Within r2SCAN, AlPt2Pd2 [I4/mmm] (+3% [100] uniaxial strain, lateral dimensions fixed) is found to have an average DOS within approximately ±0.2 eV of the Fermi level of 0.954 states/eV per atom, a strain energy Es of 10.55 meV per atom and a uniaxial stress (tension positive) of 7.241 GPa. La2Zr2O7 [C2/m] was studied in r2SCAN, where its atomic volume equals 18.2 Å³ per atom. Experimentally, La2Zr2O7 (Fd-3m) has a volume of 14.26 Å³/atom (diffraction). Within HSE06, Sn2Cr [P6222] is found to have an average DOS within approximately ±0.2 eV of the Fermi level of 0.422 states/eV per atom, a spin polarisation of the electronic states near the Fermi level of -12.59 % and a largest single-site spin moment (m_max) of 3.718 Bohr magnetons. Within PET-OMAD-S (machine-learned potential), PdIrGe [P4/nmm] (+2% equibiaxial strain in (100)) is found to have a strain energy Es of 8.272 meV per atom and a half-trace of the in-plane stress tensor (compression negative) of 4.067 GPa. Within r2SCAN, Bi4Cu3La3 [I-43d] ([110] axis strained uniaxially by -1%) is found to have a strain energy Es of 0.958 meV per atom and a uniaxial stress (tension positive) of -1.123 GPa. MoCuO4 [C2/c] was studied in HISS, where its theoretical band gap equals 3.41 eV. IrFeMg [Imma] (parallel spins) was studied in LDA, where its magnetic moment per atom equals 0.61 μ_B/atom. C16H11ISe [P1] was studied in r2SCAN+D4, where its atomic volume equals 11.7 Å³ per atom. Within MS-B86bl, GaCo2Ir2Mn2Si [P-4m2] (remark: doubtful: it includes the strain energy of another functional's geometry) is found to have an enthalpy of formation of -0.51 eV atom⁻¹. Within PBEsol, FeRuSc4 [I422] (under 4 GPa) is found to have a bulk modulus B0 of 113 GPa. Within PBEsol, Mo5Ta3 [Imm2] (under 4 GPa) is found to have an atomic volume of 15.8 Å³ per atom. Within HSE06, In2Pt [I4/mcm] is found to have an enthalpy of formation of -0.53 eV atom⁻¹. hcp Ni [P63/mmc] ([0001] axis strained uniaxially by +1.5%) was studied in MEAM (force field), where its strain energy Es equals 2.483 meV per atom and its uniaxial stress (tension positive) equals 4.814 GPa. LaTiPt2Ge2 [P-3m1] was studied in r2SCAN, where its D_calc equals 10.42 g/cc, its average nearest-neighbor distance ⟨dNN⟩ equals 2.677 angstrom, its length of lattice vector a equals 4.320 angstrom, its unit-cell parameter c equals 7.118 angstrom and its ⟨d⟩ from the Pt site to its 7 NNs equals 2.665 angstrom. AgLiC2 [P-6m2] (-3% equibiaxial strain in (0001)) was studied in HSE06, where its electron effective mass m* equals 0.33 m₀. Within evGW0@r2SCAN, LiN3 [R-3m] (+1.12% shear strain between [0001] and [1-100]) is found to have a theoretical band gap of 7.46 eV. Al4CN2Se [I-42m] was studied in mBEEF, where its atomic volume equals 13.0 Å³ per atom. Al5Ag4Ni [P3m1] (-1% equibiaxial strain in (0001)) was studied in EAM (force field) (remark: doubtful: it relaxed to a cell whose proportions differ from the given one's by over 8%), where its atomic volume equals 16.2 Å³ per atom. CdGdAsO [P4/nmm] was studied in r2SCAN, where its atomic volume equals 19.3 Å³ per atom. Within PET-OMat-S (machine-learned potential), SbFeO3 [Pnma] (remark: not the ground state) is found to have a lowest q = 0 optical phonon frequency ν_opt (minus sign if imaginary) of 64.05 cm⁻¹. C7H4BrNS [P21] (under 3 GPa) was studied in PET-OMat-S+D3(BJ) (machine-learned potential), where its atomic volume equals 10.6 Å³ per atom. Within MS0, PbHfMg2 [P4/mmm] ([100]–[001] shear strain: +6.75%) is found to have a theoretical band gap of 0.00 eV. Within HSE06, ordered Cs0.5Rb0.5BrI2 [R-3m] is found to have a bulk modulus B0 of 7 GPa. Within BEEF-vdW, Cr3Sn [Pm-3n] is found to have an atomic volume of 13.8 Å³ per atom.